We ran DFT-PBE on beta-cobalt aluminide and found that its B_0 is 180 GPa. Experimentally, it has a bulk modulus of 162 GPa (CsCl type).
When B2 NiAl (space group Pm-3m) is calculated with DFT-PBE, the B_0 is 160 GPa. In the lab, it shows a bulk modulus of 158 GPa.
When NbTiCAs (space group P4/mmm, #123) is calculated with DFT-PBEsol, the B_0 is 194 GPa.
We ran DFT-PBEsol on Nb3HfC4 (space group Pm-3m, #221) and found that its B_0 is 305 GPa.
We ran DFT (LDA) on Al4SbAs3 (space group P-43m, #215) and found that its B_0 is 70 GPa.
We ran PET-OMat-S (machine-learned potential) on hcp Mg (space group P63/mmc) and found that its B_0 is 31 GPa. In the lab, Mg (P63/mmc) shows a bulk modulus of 34.1 GPa (298 K).
We ran DFT-PBEsol on WC-type vanadium nitride (space group P-6m2, #187) and found that its B_0 is 363 GPa. When VN (B1, Fm-3m) is measured, the bulk modulus is 268 GPa (film on MgO substrate, may not reflect bulk value).
When SnNi4Hf4Ge3 (space group P-43m, #215) is calculated with DFT-PBEsol, the B_0 is 153 GPa.
When SnSi5 (space group I-4m2, #119) is calculated with DFT (LDA), the B_0 is 84 GPa.
We ran DFT-PBEsol on fcc palladium and found that its B_0 is 208 GPa. Experiment gives it a bulk modulus of 180.8 GPa (fcc).
We ran PET-OMAD-S (machine-learned potential) on AlB2-type hafnium diboride (at 2.5 GPa) and found that its B_0 is 232 GPa. Measurements on HfB2 (P6/mmm) at ambient pressure find a bulk modulus of 210 GPa (298 K, derived from measured Young's and shear moduli; common value for TiB2, ZrB2 and HfB2).
When titanium trialuminide (TiAl3) (space group Fmmm, #69) is calculated with DFT-PBEsol, the B_0 is 112 GPa. In the lab, TiAl3 (tI8, I4/mmm) shows a bulk modulus of 105.6 GPa (polycrystal, average of single-crystal constants).
We ran MACE-MPA-0 (machine-learned potential) on NbHfCN (space group P3m1, #156) and found that its B_0 is 269 GPa.
We ran PET-OMAD-S (machine-learned potential) on B2 YIr (space group Pm-3m) and found that its B_0 is 134 GPa.
When ScLa3N (space group Pm-3m, #221) is calculated with DFT (r2SCAN), the B_0 is 57 GPa.
When wurtzite ZnS (space group P63mc) (at 2.5 GPa) is calculated with DFT-PBEsol, the B_0 is 90 GPa. Experimentally, ZnS (P63mc) at ambient pressure has a bulk modulus of 76 GPa (single crystal).
We ran DFT-PBEsol on B2PSb (space group R3m) (+2% biaxial strain in the (0001) plane) and found that its B_0 is 112 GPa.
We ran PET-OMAD-S (machine-learned potential) on WAlB (space group Cmcm) and found that its B_0 is 221 GPa.
When Al (space group Fm-3m) is calculated with DFT-PBEsol, the B_0 is 84 GPa. Measurements on it find a bulk modulus of 76 GPa (polycrystal, average value).
We ran SevenNet-0 (machine-learned potential) on beta-brass (ZnCu) (space group Pm-3m, #221) and found that its B_0 is 116 GPa. Measurements on it find a bulk modulus of 116.2 GPa (298 K, adiabatic).
When NaCl-type yttrium monosulfide is calculated with DFT-PBEsol, the B_0 is 104 GPa. When it is measured, the bulk modulus is 93 GPa (powder, high-pressure energy-dispersive XRD).
We ran PBE+D3(BJ) on AlGaO3 (space group R3m, #160) and found that its B_0 is 106 GPa.
When WTaTi2N2 (space group P4mm, #99) is calculated with PET-OMat-S (machine-learned potential), the B_0 is 211 GPa.
We ran PET-OMAD-S (machine-learned potential) on YRh2 (space group Fd-3m) and found that its B_0 is 162 GPa.
When indium (In) (space group Cmce, #64) is calculated with PET-OMAD-S (machine-learned potential), the B_0 is 39 GPa. As measured, In (I4/mmm) has a bulk modulus of 42 GPa.
We ran DFT-PBEsol on B3N2As (space group I-4m2, #119) (under biaxial strain of -1.6% in the (001) plane) and found that its B_0 is 280 GPa.
When MgGeO2 (space group R-3m) is calculated with SevenNet-0 (machine-learned potential), the B_0 is 136 GPa.
We ran AM05 on B2 RuTi (space group Pm-3m, #221) and found that its B_0 is 234 GPa.
When rocksalt barium selenide (space group Fm-3m, #225) (under biaxial strain of -1.5% in the (001) plane) is calculated with DFT-PBEsol, the B_0 is 45 GPa. In experiments on unstrained BaSe (NaCl type, Fm-3m), the bulk modulus is 36 GPa (mean cation polyhedral modulus, equals crystal's by symmetry).
When zincblende gallium phosphide is calculated with DFT-PBEsol, the B_0 is 85 GPa. In experiments on GaP (F-43m), the bulk modulus is 88.3 GPa.
When B2 RuGa (space group Pm-3m) (on the lattice of RuAl) is calculated with DFT-PBEsol, the B_0 is 245 GPa.
When TaCo2Al (space group P4/mmm) is calculated with DFT-PBEsol, the B_0 is 217 GPa.